{"formula": "PbFeBa2O6", "sg": "Fm-3m, no. 225", "case": "at 3 GPa", "xc": "HSE12s", "remark": "not the ground state", "theoretical band-gap energy [eV]": 0.00}
{"formula": "Cu2AgNi", "sg": "P2/m, no. 10", "case": "+2% biaxial strain in the (100) plane", "xc": "HSE12s", "theoretical band-gap energy [eV]": 0.00}
{"formula": "cooperite (PtS)", "case": "+1.5% biaxial strain in the (001) plane", "xc": "rSCAN", "theoretical band-gap energy [eV]": 0.73, "observed": "PtS (tetragonal, B17, P42/mmc): band gap = 0.64 eV (polycrystal, thermal gap, p-type)"}
{"formula": "CuCsF6", "sg": "R-3, no. 148", "case": "on the lattice of CsAuF6", "xc": "HSE06 hybrid DFT", "theoretical band-gap energy [eV]": 2.84}
{"formula": "BiAgSrBa", "sg": "F-43m, no. 216", "case": "-1% biaxial strain in the (111) plane", "xc": "r2SCAN meta-GGA", "theoretical band-gap energy [eV]": 0.15}
{"formula": "Zn2Cd3Te5", "sg": "Cm, no. 8", "case": "+1.6% biaxial strain in the (100) plane, other dimensions held", "xc": "DFT (PBEsol)", "theoretical band-gap energy [eV]": 0.71, "observed": "Zn0.40Cd0.60Te (alloy, F-43m): band gap = 1.84 eV (film, 4.5 K, exciton photoluminescence plus binding energy)"}
{"formula": "ScCeSi", "sg": "I4/mmm, no. 139", "xc": "mBEEF", "remark": "doubtful: the cell isn't fully relaxed", "theoretical band-gap energy [eV]": 0.00}
{"formula": "HgFeCd2Te4", "sg": "Pmm2, no. 25", "case": "+2.25% uniaxial strain along [010]", "xc": "HISS", "theoretical band-gap energy [eV]": 1.78}